{"compound": "hafnium disulfide", "system": "2D slab", "method": "PBEsol", "calculated band gap [eV]": 1.1}
{"compound": "GeSc2SeTe3", "space_group": "Imm2", "method": "TPSS", "remark": "doubtful: it includes the strain energy of another functional's geometry", "ΔHf [eV atom⁻¹]": -0.9}
{"compound": "InN", "space_group": "F-43m", "system": "+3% uniaxial strain along [110]", "method": "PBE", "cell volume per atom [Å^3/atom]": 16, "observed": "unstrained InN (P63mc): volume = 15.39 Å³/atom (diffraction)"}
{"compound": "barium titanium sulfide", "space_group": "R3m", "method": "PBE", "hole effective mass mh* harmonically averaged over directions [m0]": 0.529, "GH [GPa]": 23.21, "Young's modulus E in the Hill approximation [GPa]": 61.01, "relative total energy (Amm2 phase taken as zero) [meV atom⁻¹]": -1.07, "Voigt-Reuss-Hill Poisson ratio ν_VRH": 0.314}
{"compound": "SnCrLu", "space_group": "Pnma", "method": "PBE", "maximum atom-resolved spin moment [Bohr magnetons]": 3.340}
{"compound": "Al4NbTa3", "space_group": "I4/mmm", "method": "SevenNet-l3i5 (machine-learned potential)", "lowest optical phonon frequency at Γ (imaginary shown as negative) [cm⁻¹]": 82.87}
{"compound": "Al3MgB8", "space_group": "Pmmm", "system": "+1.2% isotropic strain within the (001) plane", "method": "PET-MAD-S 1.6 (machine-learned potential)", "lowest optical phonon frequency at Γ (imaginary shown as negative) [cm⁻¹]": 218.8}
{"compound": "Sn2S3Se", "space_group": "P3m1", "system": "+1% isotropic strain within the (0001) plane", "method": "PBE+D3(BJ)", "average electron effective mass [m0]": 0.35}
{"compound": "InGaPSb", "space_group": "P3m1", "system": "-2.4% biaxial strain in the (0001) plane", "method": "PBE", "cell parameter a [angstrom]": 4.187, "c-axis length [angstrom]": 7.139, "crystallographic density Dx [g/cm^3]": 5.168, "mean NN distance [angstrom]": 2.493, "shortest center-to-vertex distance in the Sb coordination polyhedron [angstrom]": 2.619, "longest Sb–X distance (X = first-shell neighbor) [angstrom]": 2.859}
{"compound": "SnSi3O8", "space_group": "P2/m", "system": "+0.8% biaxial strain in the (001) plane", "method": "PBEsol", "hole effective mass mh* harmonically averaged over directions [m0]": 1.299, "total energy per atom referenced to zero strain [meV atom⁻¹]": 1.363, "mean in-plane stress σ∥ (positive = tensile) [GPa]": 3.373}
{"compound": "zirconium titanate", "space_group": "P-4m2", "method": "PBE", "remark": "doubtful", "average electron effective mass [m0]": 1.02}
{"compound": "SiGe", "space_group": "Pmma", "system": "-2% isotropic strain within the (100) plane", "method": "PBE", "total energy per atom referenced to zero strain [meV atom⁻¹]": 9.942, "mean in-plane stress σ∥ (positive = tensile) [GPa]": -3.661}
{"compound": "VNbTiN3", "space_group": "P-6m2", "system": "P-6m2 chemical order, 0% hetero-pairs", "method": "PW91", "remark": "doubtful: it includes the strain energy of another functional's geometry", "energy relative to the P3m1 ordering [meV atom⁻¹]": 7.072}
{"compound": "MoNbS4", "system": "2D slab, uniaxial strain εyy = -0.75%, y in-plane and ⊥ shortest lattice vector", "method": "PW91", "E_vac − EF [eV]": 6.0}
{"compound": "TiC2O6", "space_group": "C222", "method": "HSE06", "calculated direct band gap [eV]": 4.508}
{"compound": "InGaSe2", "system": "sheet, -1% uniaxial strain along a shortest lattice vector", "method": "GLLB-SC", "calculated direct band gap [eV]": 2.820}
{"compound": "Al4Mg3", "space_group": "C2/m", "system": "+2% isotropic strain within the (001) plane", "method": "LDA", "cell parameter a [angstrom]": 9.976, "b [angstrom]": 3.003, "c-axis length [angstrom]": 8.661, "crystallographic density Dx [g/cm^3]": 2.322, "mean NN distance [angstrom]": 2.889, "shortest center-to-vertex distance in the Al coordination polyhedron [angstrom]": 2.852}
{"compound": "CoFe", "space_group": "P-6m2", "method": "PBEsol", "ΔHf [eV atom⁻¹]": 0.1}
{"compound": "Mg3CdO4", "space_group": "Cm", "system": "applied [010]–[001] shear of +1.8%", "method": "PBE", "total energy per atom referenced to zero strain [meV atom⁻¹]": 0.492, "shear stress τ [GPa]": 0.657}
{"compound": "TiHf2Se6", "system": "2D slab, +2% uniaxial strain along the shortest lattice vector", "method": "r2SCAN", "cell parameter a [angstrom]": 3.782, "b [angstrom]": 19.16, "mean NN distance [angstrom]": 2.615, "thickness excluding van der Waals radii [angstrom]": 3.123, "shortest center-to-vertex distance in the Hf coordination polyhedron [angstrom]": 2.636, "longest Hf–X distance (X = first-shell neighbor) [angstrom]": 2.679}
{"compound": "CrNbC2", "space_group": "P4/mmm", "method": "PBE", "magnetic moment per atom [μB/atom]": 0.6}
{"compound": "PtCs2Br3F3", "space_group": "Fmm2", "method": "r2SCAN", "ΔHf [eV atom⁻¹]": -1.8}
{"compound": "AuAgHg2", "space_group": "Fm-3m", "system": "on the lattice of AuAgGa2", "method": "PBE", "remark": "doubtful", "Fermi velocity averaged over the Fermi surface [10⁵ m/s]": 12.54}
{"compound": "AuCu3-type In3Sc", "space_group": "Pm-3m", "system": "-2.4% strain applied along the [111] axis", "method": "PBE", "remark": "doubtful", "Fermi velocity averaged over the Fermi surface [10⁵ m/s]": 5.695}
{"compound": "Ga2InP3", "space_group": "I-4m2", "system": "applied [100]–[001] shear of +4.5%", "method": "PBEsol", "remark": "doubtful", "average electron effective mass [m0]": 0.19}
{"compound": "Al2Fe2HoGe", "space_group": "P6/mmm", "method": "PBE", "cell parameter a [angstrom]": 8.980, "c-axis length [angstrom]": 4.067}
{"compound": "Y2Te2Se", "system": "2D slab", "method": "LDA", "valence band maximum below the vacuum level [eV]": 5.8}
{"compound": "ZnPdTi2", "space_group": "P4/mmm", "system": "-3% isotropic strain within the (001) plane", "method": "PBEsol", "(001) out-of-plane strain [%]": 5.109}
{"compound": "PbCdSiTe4", "space_group": "R3m", "method": "rev-vdW-DF2", "ΔHf [eV atom⁻¹]": -0.1}
{"compound": "ZnAu", "space_group": "Pm-3m", "system": "at the lattice parameters of CuZn", "method": "PBEsol", "mean NN distance [angstrom]": 2.523, "mean bond length between the Au site and its 8 nearest neighbours [angstrom]": 2.523}
{"compound": "GeSc2Te4", "system": "2D slab, in-plane εxx = εyy = +1.2%", "method": "LDA", "calculated band gap [eV]": 0.0}
{"compound": "Sn5Si", "space_group": "P3m1", "method": "r2SCAN", "cell volume per atom [Å^3/atom]": 33}